Calculated properties

r²SCAN gives the (010) surface of orthorhombic ZnBeSe2 (zinc beryllium selenide) in Pna2_1 a surface energy of 0.4 J/m2.

r2SCAN+rVV10 predicts that rhombohedral CSTm2 in R-3m has a density of 8.98 g/cm³ and an energy above competing phases of -89 meV/atom.

r2SCAN+rVV10 gives triclinic KS5Se4 in P-1 a formation energy of -0.2 eV/atom.

r²SCAN gives monoclinic Pb4La2O7 (lead lanthanum oxide) in C2/m a magnetic moment of 0.0 μB/atom.

As measured, MgZn2O3 (alloy, P63mc) has a band gap of 3.99 eV (film, optical transmission). HSE predicts that trigonal MgZn2O3 (magnesium zinc oxide) in P31m has a computed least direct gap of 3.26 eV, a density of 4.72 g/cm³ and an energy above competing phases of 26 meV/atom.

r²SCAN gives hexagonal HLi11N4 in P6_3mc a bulk modulus of 60 GPa.

In experiments on BaMoO3 (Pm-3m), the density is 7.08 g/cm³ (cubic perovskite, theoretical density). r²SCAN gives cubic perovskite BaMoO3 in Pm-3m a density of 7.01 g/cm³, an energy above competing phases of -24 meV/atom, a cohesive energy of 5.88 eV/atom and a states at Fermi level of 0.31 per eV per atom.

r²SCAN gives cubic Pb2Ni2O7 (lead nickel oxide) in Fd-3m a bulk modulus of 189 GPa.